Simulation summary

Q: What does DFT (r2SCAN) give for LaPd6Bi (P4/mmm)?
A: The lattice parameter a is 4.176 angstrom, the lattice parameter c is 8.237 angstrom, the theoretical density is 11.40 g/cm3 and the mean nearest-neighbour (NN) spacing is 2.907 angstrom.

Task: estimate the DFT (r2SCAN) result for W5Mo4 (I4/mmm) (+3% uniaxial strain parallel to [110]).
Answer: lattice parameter a 9.585 angstrom, lattice parameter c 3.149 angstrom, theoretical density 14.97 g/cm3, mean nearest-neighbour (NN) spacing 2.715 angstrom, shortest W–neighbor distance in the first coordination shell 2.715 angstrom and distance from tungsten to the furthest atom in its first coordination sphere 2.791 angstrom

Task: estimate the HSE06+D3 result for sulfur dioxide (SO2) (Aea2).
Answer: lattice parameter a 6.099 angstrom, lattice parameter b 5.955 angstrom, lattice parameter c 6.274 angstrom, theoretical density 1.867 g/cm3, mean nearest-neighbour (NN) spacing 1.423 angstrom and shortest S–neighbor distance in the first coordination shell 1.423 angstrom
In the lab, it shows a = 6.07, b = 5.94, c = 6.14 Å (143 K, diffraction, on the paper's own axes). In the lab, SO2 (phase not stated) shows a density of 1.9 g/cm³.

Task: estimate the hybrid DFT (HSE06) result for GaAl4As5 (I-4m2) (-1% uniaxial strain parallel to [110]).
Answer: lattice parameter a 4.000 angstrom, lattice parameter c 28.45 angstrom, theoretical density 4.030 g/cm3, mean nearest-neighbour (NN) spacing 2.453 angstrom, shortest Ga–neighbor distance in the first coordination shell 2.457 angstrom and distance from gallium to the furthest atom in its first coordination sphere 2.457 angstrom

Q: What does DFT (r2SCAN) give for stannite-type MgCu2SnS4?
A: The lattice parameter a is 5.518 angstrom, the lattice parameter c is 10.81 angstrom, the theoretical density is 4.019 g/cm3 and the mean nearest-neighbour (NN) spacing is 2.342 angstrom.

Task: estimate the DFT (r2SCAN) result for RhSbS (Pmn2_1) (+1.5% uniaxial strain parallel to [100]).
Answer: lattice parameter a 3.873 angstrom, lattice parameter b 4.945 angstrom, lattice parameter c 6.066 angstrom, theoretical density 7.337 g/cm3, mean nearest-neighbour (NN) spacing 2.459 angstrom and shortest Sb–neighbor distance in the first coordination shell 2.521 angstrom
As measured, unstrained RhSbS (pyrite-type derivative) has a density of 7.79 g/cm³ (298 K, ordered, X-ray density).

Task: estimate the DFT (PBEsol) result for monoclinic cadmium metasilicate (+1% uniaxial strain parallel to [010]).
Answer: lattice parameter a 6.951 angstrom, lattice parameter b 7.354 angstrom, lattice parameter c 15.01 angstrom, theoretical density 4.914 g/cm3, mean nearest-neighbour (NN) spacing 1.745 angstrom and shortest O–neighbor distance in the first coordination shell 1.604 angstrom
Experimentally, CdSiO3 (P21/c) has a = 6.946, b = 7.256, c = 15.07 Å (on the paper's own axes). Experimentally, unstrained CdSiO3 (monoclinic, P21/c) has a density of 5.1 g/cm³ (298 K).

Task: estimate the hybrid DFT (HSE06) result for indium nitride (InN) (P4_2/mnm) (-1% isotropic strain within the (001) plane).
Answer: lattice parameter a 5.993 angstrom, lattice parameter c 3.567 angstrom, theoretical density 6.679 g/cm3, mean nearest-neighbour (NN) spacing 2.122 angstrom, shortest In–neighbor distance in the first coordination shell 2.122 angstrom and distance from indium to the furthest atom in its first coordination sphere 2.183 angstrom
Experiment gives unstrained InN (P63mc) a density of 6.8 g/cm³ (298 K).

Task: estimate the r²SCAN+rVV10 result for ScGeTe4 (Cmc2_1) (under 1.5 GPa pressure).
Answer: lattice parameter a 3.911 angstrom, lattice parameter b 15.63 angstrom, lattice parameter c 11.13 angstrom, theoretical density 6.127 g/cm3, mean nearest-neighbour (NN) spacing 2.733 angstrom and shortest Sc–neighbor distance in the first coordination shell 2.933 angstrom

Q: What does DFT (r2SCAN) give for Co4ZnSi3 (R3) (-2.4% isotropic strain within the (0001) plane)?
A: The lattice parameter a is 6.080 angstrom, the lattice parameter c is 7.986 angstrom, the theoretical density is 7.510 g/cm3, the mean nearest-neighbour (NN) spacing is 2.254 angstrom, the shortest Zn–neighbor distance in the first coordination shell is 2.390 angstrom and the distance from zinc to the furthest atom in its first coordination sphere is 2.708 angstrom.

Task: estimate the r²SCAN+D3(BJ) result for C16H22O8 (P-1) (at 1 GPa) (remark: doubtful: two programs disagree under rVV10).
Answer: lattice parameter a 6.387 angstrom and relative volume variation -6.073 %
Measurements on C16H22O8 (P-1) find a = 7.752, b = 9.354, c = 6.814 Å (293 K, X-ray diffraction, on the paper's own axes).

Q: What does DFT (r2SCAN) give for CrPt5 (P4/mmm)?
A: The lattice parameter a is 2.771 angstrom, the lattice parameter c is 11.76 angstrom, the theoretical density is 18.89 g/cm3 and the mean nearest-neighbour (NN) spacing is 2.719 angstrom.

Q: What does DFT (r2SCAN) give for C14H18Br2At2N2 (P-1) (under 3 GPa pressure)?
A: The lattice parameter a is 6.980 angstrom, the lattice parameter b is 7.878 angstrom, the lattice parameter c is 8.747 angstrom, the theoretical density is 3.280 g/cm3, the mean nearest-neighbour (NN) spacing is 1.287 angstrom and the shortest C–neighbor distance in the first coordination shell is 1.078 angstrom.

Task: estimate the hybrid DFT (HSE06) result for wurtz-stannite Cu2CdSiS4 (+0.75% isotropic strain within the (010) plane).
Answer: lattice parameter a 7.698 angstrom, lattice parameter b 6.458 angstrom, lattice parameter c 6.314 angstrom, theoretical density 4.188 g/cm3, mean nearest-neighbour (NN) spacing 2.238 angstrom and shortest S–neighbor distance in the first coordination shell 2.137 angstrom
In experiments on Cu2CdSiS4 (Pmn21), a = 7.6, b = 6.48, c = 6.25 Å (diffraction, on the paper's own axes). In experiments on unstrained Cu2CdSiS4 (orthorhombic, Pmn21), the density is 4.27 g/cm³ (X-ray density).

Task: estimate the DFT (r2SCAN) result for Hg7Se6Te (R3m) (under 1.5 GPa pressure).
Answer: lattice parameter a 4.376 angstrom, lattice parameter c 75.04 angstrom, theoretical density 8.027 g/cm3, mean nearest-neighbour (NN) spacing 2.664 angstrom, shortest Se–neighbor distance in the first coordination shell 2.630 angstrom and distance from selenium to the furthest atom in its first coordination sphere 2.672 angstrom

Task: estimate the DFT (r2SCAN) result for Pb3SnS2Se2 (Pmm2).
Answer: lattice parameter a 4.255 angstrom, lattice parameter b 6.057 angstrom, lattice parameter c 8.603 angstrom, theoretical density 7.208 g/cm3 and mean nearest-neighbour (NN) spacing 2.933 angstrom